Experimentally, ZnTe (zincblende, F-43m) has a formation enthalpy of -119.2 kJ/mol (298 K). According to SevenNet-l3i5 (machine-learned potential), wurtzite zinc telluride in P6₃mc (initial structure: wurtzite) has an E_f of -0.5 eV atom⁻¹. At the r²SCAN level, VW₃ in Cmmm ((010) in-plane biaxial strain of +1.6%) shows a density of states N(E) averaged over approximately EF ± 0.2 eV of 0.471 states/eV per atom, a mean carrier speed at the Fermi energy of 5.865 10⁵ m/s and a mean in-plane stress σ∥ (positive = tensile) of 6.618 GPa. According to MACE-MPA-0 (machine-learned potential), MnFe₂CoNi₈ in P4/mmm has a cell volume per atom of 11 A^3/atom. At the PET-OMat-S (machine-learned potential) level, CdAl in R3̄m shows a cell volume per atom of 20 A^3/atom. According to r2SCAN+D3(BJ), ordered GaSe₀.₅S₀.₅ in P6₃mc ((0001) in-plane biaxial strain of -1.5%) has a hole effective mass mh* harmonically averaged over directions of 0.418 m0, a strain energy Es of 5.067 meV per atom and a mean in-plane stress σ∥ (positive = tensile) of -2.230 GPa. At the LDA level, dhcp Al in P63/mmc (+2.25% shear strain between [1-100] and [11-20]) (remark: without LO-TO splitting) shows a highest Γ-point phonon frequency of 321 cm^-1. At the r²SCAN level, ordered Mg₀.₅Cd₀.₅SnO₃ in R3 (+3% strain applied along the [0001] axis) shows an avg. transverse strain εT of -0.577 %. At the PBEsol level, ordered InSe₀.₂₅S₀.₇₅ in Pm shows an E_f of -0.5 eV atom⁻¹. As measured, Ga0.25Al0.75N (alloy, wurtzite, P63mc) has a band gap of 5.25 eV (film, 300 K, deep-UV photoluminescence). According to HSE06@PBE, ordered Ga₀.₂₅Al₀.₇₅N in P4̄3m has a calculated minimum direct energy gap of 4.683 eV. Measurements on AlRu (Pm-3m) find a volume of 13.39 Å³/atom (diffraction). At the r²SCAN level, CsCl-type AlRu shows a cell volume per atom of 13 A^3/atom. At the MACE-MPA-0 (machine-learned potential) level, MnFe₂Ga in I4/mmm ((001) in-plane biaxial strain of +2.25%) shows a cell volume per atom of 12 A^3/atom. At the PBE level, WTi₂V₂C₅ in R3m ((0001) in-plane biaxial strain of +2.4%) shows a density of states N(E) averaged over approximately EF ± 0.2 eV of 0.379 states/eV per atom, a strain energy Es of 20.04 meV per atom and a mean in-plane stress σ∥ (positive = tensile) of 13.15 GPa.